| formula | symmetry | case | method | remark | result | experimental value |
|---|---|---|---|---|---|---|
| rhombohedral ordered Ge0.625Si0.375 | R3m | uniaxially strained by +1.5% along [0001] | GFN1-xTB (tight binding) | - | mean atomic volume 23.6 Å3/atom | - |
| Sb2Se2Te | - | 2D sheet | PBEsol | doubtful | electron affinity χ 4.27 eV | - |
| rhombohedral ordered Cd0.4Zn0.6S0.8Se0.2 | R3m | - | PBEsol | doubtful | mean electronic dielectric constant ε∞ 6.467; polarization-averaged long-wavelength refractive index 2.543 | - |
| CuCd | Pm-3m | on the lattice of CuZn | PBEsol+SOC | - | calculated band gap Eg 0.00 eV | - |
| rhombohedral ordered Sn0.125Ge0.75Si0.125 | R3m | (11-20) biaxial strain, ε = -1% | r2SCAN | - | electronic density of states near the Fermi level (within about 0.2 eV) 0.012 states/eV per atom | - |
| tetragonal FeZrRbAs2 | I-4m2 | antiferromagnetic order between adjacent (101) planes | PBE | doubtful: it includes the strain energy of another functional's geometry | energy difference E − E(FM start) 69.39 meV per Fe atom | - |
| monoclinic ordered Ga0.75Al0.25N | Cm | uniaxially strained by +3% along [001] | GFN1-xTB (tight binding) | - | mean atomic volume 13.0 Å3/atom | - |
| B2 PtSc | - | - | PBEsol | - | formation enthalpy -1.20 eV/atom | formation enthalpy -209.6 kJ/mol |
| monoclinic ordered CuGaS1.5Se0.5 | C2 | C2 ordering, 42% unlike pairs | PET-OMat-S+D3(BJ) (machine-learned potential) | - | E_rel (reference: C2 ordering, 50% unlike pairs) 3.866 meV/atom | - |
| triclinic ordered Mg0.25Cd0.25Zn0.5O | P1 | - | PBEsol | - | formation enthalpy -1.63 eV/atom | - |
| tetragonal SnInMn6C2 | P4/mmm | - | PBEsol | - | magnetic moment per atom 0.74 μ_B/atom | - |
| tetragonal GaAuO2 | P4/mmm | - | rVV10 | - | mean atomic volume 13.9 Å3/atom | - |